{"formula": "Rh3Al", "sg": "P4/mbm", "case": "on the lattice of Pd3Al", "xc": "PBEsol+DMFT", "highest long-lived on-site d-electron moment in the paramagnetic (PM) phase [μB]": 0.102, "largest instantaneous d-shell magnetic moment [μB]": 1.259, "effective mass enhancement": 1.195}
{"formula": "TiAuZnAl", "sg": "Pmmm", "xc": "SG4", "ΔH_f [eV atom⁻¹]": -0.41}
{"formula": "CdAlPSe", "sg": "R3m", "case": "on the lattice of CdAlAsSe", "xc": "M06-2X", "calculated E_g [eV]": 4.27}
{"formula": "Hg₂Se₃Zn", "sg": "Imm2", "xc": "DFT-r2SCAN", "calculated E_g [eV]": 0.00}
{"formula": "Co3IrGeSi3", "sg": "R3", "xc": "PBEsol+DMFT", "highest long-lived on-site d-electron moment in the paramagnetic (PM) phase [μB]": 0.087, "largest instantaneous d-shell magnetic moment [μB]": 1.333, "effective mass enhancement": 1.282}
{"formula": "Ag₃NbSe₂Te₂", "sg": "Cmm2", "xc": "DFT-r2SCAN", "directional harmonic mean hole mass ⟨1/m_h*⟩⁻¹ [m_0]": 0.511}
{"formula": "As₃Ga₅InSb₃", "sg": "P3m1", "xc": "PET-MAD-S 1.6 (machine-learned potential)", "lowest optical-branch frequency at the BZ center (negative for an imaginary mode) [cm^-1]": 32.35}
{"formula": "δ-H₂Y", "xc": "DFT (LDA)", "ΔH_f [eV atom⁻¹]": -0.90, "experiment": "formation enthalpy -54 kcal/mol (298.15 K)"}
{"formula": "LiHgBr3", "sg": "C2/m", "xc": "optB88-vdW", "remark": "without LO-TO splitting", "highest phonon wavenumber at q = 0 (without LO–TO splitting) [cm^-1]": 294}
{"formula": "PtRuZnZr", "sg": "Pmmm", "xc": "DFT-PBEsol", "remark": "without LO-TO splitting", "highest phonon wavenumber at q = 0 (without LO–TO splitting) [cm^-1]": 222}
{"formula": "Se₂Te", "sg": "C2", "case": "(010) plane strained biaxially by -2.25%", "xc": "HSE06+D3(BJ)", "calculated E_g [eV]": 1.10}
{"formula": "PbSn4SeTe4", "sg": "I4mm", "case": "+3% biaxial strain in the (100) plane, other dimensions held", "xc": "DFT-HSE06", "calculated E_g [eV]": 0.45}
{"formula": "AgCaSb", "sg": "P6₃mc", "xc": "PET-OMAD-S (machine-learned potential)", "remark": "without LO-TO splitting", "highest phonon wavenumber at q = 0 (without LO–TO splitting) [cm^-1]": 213}
{"formula": "Ga₄In₂SSe₂Te₃", "sg": "Cm", "xc": "r²SCAN+D3(BJ)", "ΔH_f [eV atom⁻¹]": -0.52}
{"formula": "ordered Sn₀.₈Si₀.₂S₀.₈Se₁.₂", "sg": "P3m1", "xc": "rVV10", "ΔH_f [eV atom⁻¹]": -0.33}
{"formula": "BiHgOTe", "sg": "Cmme", "case": "at p = 1.5 GPa", "xc": "r²SCAN+D4", "density of states within about 0.2 eV of the Fermi energy [states/eV per atom]": 0.609}
{"formula": "MgBe2SeS2", "sg": "Cc", "xc": "DFT-r2SCAN", "average volume per atom [Å³/atom]": 17.9}
{"formula": "CaSr₂Te₃", "sg": "P3̄m1", "xc": "SCAN", "average volume per atom [Å³/atom]": 35.9}
{"formula": "HfSe₄Sn", "sg": "C2/m", "xc": "DFT (LDA)", "remark": "doubtful: it includes the strain energy of another functional's geometry", "ΔH_f [eV atom⁻¹]": -0.76}
{"formula": "GaGeSb", "sg": "R-3m", "xc": "PET-OMAD-S (machine-learned potential)", "elastic modulus C44 [GPa]": 21.41, "Poisson's ratio ν_H in the Hill approximation": 0.292, "Vickers hardness predicted by an empirical model [GPa]": 3.626, "longitudinal wave velocity of the polycrystalline aggregate [km/s]": 3.873, "v_t (polycrystal) [km/s]": 2.099, "Debye temperature Θ_D from the average sound velocity [K]": 232.9}
{"formula": "Ba3Ga2O6", "sg": "I4/mmm", "case": "on the lattice of Sr3Ga2O6", "xc": "GW (G0W0@r²SCAN)", "calculated E_g [eV]": 2.95}
{"formula": "CsI₄KPd", "sg": "Pmmm", "xc": "TM", "remark": "doubtful", "directional harmonic mean hole mass ⟨1/m_h*⟩⁻¹ [m_0]": 0.844}
{"formula": "Al₆As₂PSb₃", "sg": "P3m1", "case": "(0001) plane strained biaxially by -0.75%", "xc": "DFT-r2SCAN", "lowest optical-branch frequency at the BZ center (negative for an imaginary mode) [cm^-1]": 37.28, "directionally averaged lattice thermal conductivity κ_L at 300 K [W/mK]": 28.20, "lattice thermal conductivity κ_⊥ (normal to c) at 300 K [W/mK]": 34.07, "mean κ_lat of the monoisotopic crystal at T = 300 K [W/mK]": 28.58}
{"formula": "FeNb₅", "sg": "P4/mmm", "xc": "DFT-HSE06", "calculated E_g [eV]": 0.00}
{"formula": "InNi₂Si₂", "sg": "I4/mmm", "xc": "HISS", "calculated E_g [eV]": 0.00}
{"formula": "B₂MgO₄", "sg": "C2/c", "xc": "vdW-DF2", "CBM effective mass [m_0]": 0.57}
{"formula": "LaMg₆Sc", "sg": "P4/mmm", "xc": "DFT-PBEsol", "average volume per atom [Å³/atom]": 23.9}
{"formula": "Cu₂MoNi", "sg": "P4/mmm", "xc": "DFT (LDA)", "average volume per atom [Å³/atom]": 12.0}
{"formula": "AlB₄N₅", "sg": "R3m", "case": "at p = 20 GPa", "xc": "GFN1-xTB (tight binding)", "average volume per atom [Å³/atom]": 6.5}
{"formula": "α-HgS", "case": "(112̄0) plane strained biaxially by -0.8%", "xc": "r²SCAN+D4+SOC", "average volume per atom [Å³/atom]": 24.2, "experiment": "unstrained HgS (P3221): volume 23.55 Å³/atom (diffraction)"}
{"formula": "AsCa₂LiO", "sg": "P4/mmm", "case": "same cell size and shape as LiCa₂PO", "xc": "DFT-HSE06", "calculated E_g [eV]": 0.98}
{"formula": "BaCoGe₂Rh", "sg": "I4̄m2", "xc": "DFT-r2SCAN", "average volume per atom [Å³/atom]": 20.6}